Computed values

* Y3CuGeO7 (space group P63): r2SCAN formation energy from the elements -2.89 eV atom⁻¹
* LiCaHg (space group P-6m2): PBEsol crystal density 5.62 g cm⁻³, density of states at the Fermi level 0.61 per eV per atom
* trigonal ZrHfN (space group P3m1, #156): PBEsol net magnetization 0.00 μ_B/atom
* cubic RbBH4 (space group F-43m, #216): r²SCAN+rVV10 theoretical minimum vertical gap between the valence and conduction bands 6.44 eV
* orthorhombic YTeSe (space group Immm, #71): r²SCAN+rVV10 formation energy from the elements -1.67 eV atom⁻¹
* tetragonal Zr3Cs2O7 (space group P-421m, #113): HSE06 theoretical band gap 5.29 eV
* Li6SrCa2O6 (space group R-3): r2SCAN DOS effective mass of electrons m_de 2.08 m₀, electron effective mass in the lightest direction 0.64 m₀, maximum directional electron effective mass 2.07 m₀, energy separation to the next conduction band at the CBM 1.18 eV, m*_DOS,h 3.88 m₀, hole effective mass in the lightest direction 1.66 m₀
* Sr3MoN4 (space group R3c): r2SCAN crystal density 5.04 g cm⁻³, E_coh 4.75 eV atom⁻¹
* cubic LiK2AsF6 (space group Fm-3m, #225): r2SCAN net magnetization 0.00 μ_B/atom
* AgTe (space group Pnma): r²SCAN+rVV10 net magnetization 0.00 μ_B/atom
* trigonal Zn2CaAs2 (space group P-3m1, #164): HSE06 theoretical minimum vertical gap between the valence and conduction bands 1.24 eV, crystal density 5.04 g cm⁻³; vs observed: density = 5.06 g/cm³ (CaAl2Si2 type, X-ray density, X-ray diffraction)
* hexagonal BaSmO4B (space group P-6m2, #187): r2SCAN decomposition energy ΔE_d (compound minus competing phases) 3 meV/atom
* tetragonal SnCuThSb (space group P4/nmm, #129): r2SCAN crystal density 9.22 g cm⁻³, decomposition energy ΔE_d (compound minus competing phases) 22 meV/atom, E_coh 4.49 eV atom⁻¹, density of states at the Fermi level 0.14 per eV per atom
* rhombohedral HgCuBiS3 (space group R3m, #160): r²SCAN+rVV10 atomic volume 22.9 Å^3/atom
* orthorhombic CaSiO4H2 (space group Fdd2, #43): r²SCAN+rVV10 crystal density 2.90 g cm⁻³, E_coh 5.36 eV atom⁻¹; vs observed: CaSiO4H2 (suolunite, Fdd2): density = 2.69 g/cm³ (calculated from X-ray cell)
* orthorhombic CoErSi2 (space group Cmcm, #63): the Hubbard-I limit (on PBEsol, with multiplets scaled to measurement) f-ion oxidation state (Hubbard-I) 3, VB → f electron transfer energy in the Hubbard-I limit 3.1 eV